Simulation summary

PBEsol gives Cu4S3Se in P-4m2, no. 115 a compression modulus of 93 GPa.
optB88-vdW predicts that NiAs-type SnIr in P63/mmc, no. 194 has a Debye characteristic temperature from elastic data of 239.6 K.
r2SCAN predicts that AgCS3 in R-3c has an atomic volume of 19.1 A^3/atom.
PBEsol predicts that titanium dioxide in Cmc21, no. 36 has an atomic volume of 24.0 A^3/atom. Experimentally, TiO2 (P42/mnm) has a volume of 10.39 Å³/atom (diffraction).
HSE06 predicts that Nb3Se in Pm-3n has a calculated bandgap energy of 0.00 eV.
r2SCAN predicts that Ti2Ca3O7 in I4/mmm, no. 139 has an atomic volume of 12.0 A^3/atom.
WC predicts that fct iron platinum has an atomic volume of 13.6 A^3/atom. In experiments on FePt (P4/mmm), the volume is 13.80 Å³/atom (diffraction).
r2SCAN gives Pt4VNb3Si4 in Pm, no. 6 a net magnetization of 0.16 μ_B/atom.
r2SCAN gives RbCdCO3H in P-6m2, no. 187 (on the lattice of KCdCO3H) a mean nearest-neighbour (NN) spacing of 1.658 Å and an average Rb-site bond length (6 nearest neighbors) of 2.620 Å.
PBEsol predicts that CuNi2Co7 in P3m1, no. 156 (-3.6% uniaxial strain along [0001]) has a mean density of states in a window of roughly ±0.2 eV centred on E_F of 0.853 states/eV per atom, a spin polarization ratio near the Fermi energy of -61.28 %, a maximum site-projected spin moment of 1.589 μ_B, a strain-induced change in total energy of 16.60 meV per atom and an axial stress under uniaxial loading (tensile positive) of -14.25 GPa.
PBEsol gives Mo2Ta3Nb4 in P-3m1, no. 164 a calculated bandgap energy of 0.00 eV.
r2SCAN gives Au2AgSb in Pmmm, no. 47 a mean density of states in a window of roughly ±0.2 eV centred on E_F of 0.330 states/eV per atom.